Calculated properties

Pb5SnS2Se4 (C2/m); DFT-PBEsol; volume per atom 27.2 A^3/atom
WFe2Ni (P4/mmm), at 7.5 GPa; DFT (r2SCAN); volume per atom 11.5 A^3/atom
Cd3HgO4 (Pm-3m); hybrid DFT (HSE06); volume per atom 13.4 A^3/atom
Pb4S2SeTe (P4mm), uniaxial strain ε = +4.5% along [100]; DFT (r2SCAN); volume per atom 30.4 A^3/atom
GaZnCoIr (F-43m); hybrid DFT (HSE06); volume per atom 12.7 A^3/atom
Ga2CuAuTe4 (I-42m); DFT-PBEsol; volume per atom 28.1 A^3/atom
SnAu2Sc2Ge (P-4m2); PET-OMat-S (machine-learned potential); volume per atom 21.9 A^3/atom
YLuO4 (Cm); DFT (r2SCAN); volume per atom 12.6 A^3/atom
ZnIr3 (Cmmm); rVV10; volume per atom 14.9 A^3/atom
lanthanum mononitride (F-43m); MS2; volume per atom 21.6 A^3/atom; vs experiment: LaN (Fm-3m): volume = 18.50 Å³/atom (diffraction)
YLa3O (Pm-3m), pressure: 1.5 GPa; SCAN+rVV10; volume per atom 26.8 A^3/atom
InLaCN2O2 (P3m1); DFT-PBEsol; volume per atom 14.5 A^3/atom
In2SbAs (P3m1); PET-OMat-S (machine-learned potential); volume per atom 33.1 A^3/atom
NiPtCo2 (I4/mmm), -3% (100) biaxial strain; HISS (remark: doubtful: the run may have ended in a false, metastable or unconverged electronic or spin state); volume per atom 13.1 A^3/atom
HgZn3S4 (Cm), at 2 GPa; DFT (LDA); volume per atom 19.8 A^3/atom
zirconium disulphide (Cmc2_1); r2SCAN+D3(BJ); volume per atom 23.0 A^3/atom
Ge6SSe4Te (P3m1); hybrid DFT (HSE06); volume per atom 23.6 A^3/atom
Cd6S5Te (P3m1); PET-OMat-S (machine-learned potential); volume per atom 27.7 A^3/atom
K3Ag3Bi2 (R-3m); r2SCAN+D3(BJ); volume per atom 30.9 A^3/atom
InCuNi2 (P4/mmm); DFT (LDA); volume per atom 12.4 A^3/atom
Cu2STe (P-4m2); DFT-PBEsol; volume per atom 20.1 A^3/atom
Ba2CaSe3 (P-3m1); DFT-PBEsol; volume per atom 31.6 A^3/atom
Y4SiSeS2 (P2/m); DFT (r2SCAN); volume per atom 22.9 A^3/atom
Al3GaSb2Bi2 (Fmm2); CAM-B3LYP+SOC; volume per atom 30.4 A^3/atom
Cd4SSe3 (R3m), +2% biaxial strain in the (0001) plane; DFT (r2SCAN); volume per atom 28.6 A^3/atom
Hf2Mn3Ir (R-3m); DFT (r2SCAN) (remark: not the ground state); volume per atom 16.1 A^3/atom
AgCuAu2Sc2 (I4/mmm); DFT-PBEsol; volume per atom 17.1 A^3/atom
CdK2SiO4 (I-4); DFT (r2SCAN); volume per atom 15.8 A^3/atom
HgBe3S2Te2 (Cm); PET-OMat-S (machine-learned potential); volume per atom 22.7 A^3/atom
Ag2CaBaAs2 (P-3m1), -1% (11-20) biaxial strain; PET-MAD-S 1.6 (machine-learned potential); volume per atom 24.5 A^3/atom
Mg5SSe4 (I4/mmm), +0.75% (001) biaxial strain; BLYP; volume per atom 21.6 A^3/atom
CdSn2Se2Te (P3m1), -3% biaxial strain in the (0001) plane; hybrid DFT (HSE06); volume per atom 27.1 A^3/atom